DFT results

According to r²SCAN+D3(BJ), a two-dimensional crystal of 1T-calcium diiodide (4L) has an IP of 6.8 eV.

At the r²SCAN+rVV10 level, the (001) surface of ZrP2O7 (Pnnm) (10.9 Å film) shows an IP of 8.4 eV.

According to r²SCAN+D3(BJ)-ATM, a (100) slab of B-type lutetium(III) oxide (17.9 Å thick film) has an IP of 5.5 eV.

At the DFT-r2SCAN level, a (010) slab of monoclinic BiBrO₂Sr (#11) (8.5 Å thick film) shows an IP of 5.9 eV.

According to TASK, a (010)-oriented slab of Cd₂HgTe₃ (thickness ≈ 14 Å, indexed as {110} in the underlying cubic cell, S substituted for the outermost Te) has an IP of 5.4 eV.

At the HISS level, a (110) slab of orthorhombic Ag₂CdSe₂SiTe₂ (#42) (15.1 Å thick film) shows an IP of 6.0 eV.

At the rVV10 level, a two-dimensional crystal of monoclinic ordered Hf₀.₈Zr₀.₂Se₂ (#12) (1 monolayer) shows an IP of 5.7 eV.

According to DFT-PBEsol, a (100) slab of orthorhombic AuPSr (#36) (12.0 Å thick film) has an IP of 4.2 eV.

At the HISS level, the (100) surface of Mg2CdZnSe4 (I-42m) (14.8 Å film) shows an IP of 7.0 eV.

According to DFT-PBEsol, the (100) surface of Ga3PAs2 (C2) (17.8 Å film) has an IP of 5.0 eV.

At the DFT-HSE06 level, a (110) slab of cubic thallium hexafluorogermanate (#225) (9.0 Å thick film) shows an IP of 8.6 eV.

According to HLE17, a (11-20) slab of rhombohedral KScSeTe (#160) (6.1 Å thick film) has an IP of 5.2 eV.

According to r²SCAN+rVV10, a two-dimensional crystal of hexagonal germanium(II) sulfide (#186) (1 monolayer) (remark: doubtful) has an IP of 6.7 eV. Experiment gives GeS (orthorhombic (GeS-type, Pnma)) an ionisation energy of 5.7 eV (photoemission).

At the DFT-HSE06 level, a (100) slab of tetragonal Ag₂MgSiTe₄ (#121) (15.7 Å thick film) shows an IP of 6.0 eV.

At the DFT-HSE06 level, a (001) slab of orthorhombic ClO₃PbV (#62) (7.1 Å thick film) shows an IP of 8.2 eV.

According to DFT-HSE06, a (10-10) slab of trigonal F₆PdTl₂ (#164) (10.2 Å thick film) has an IP of 7.9 eV.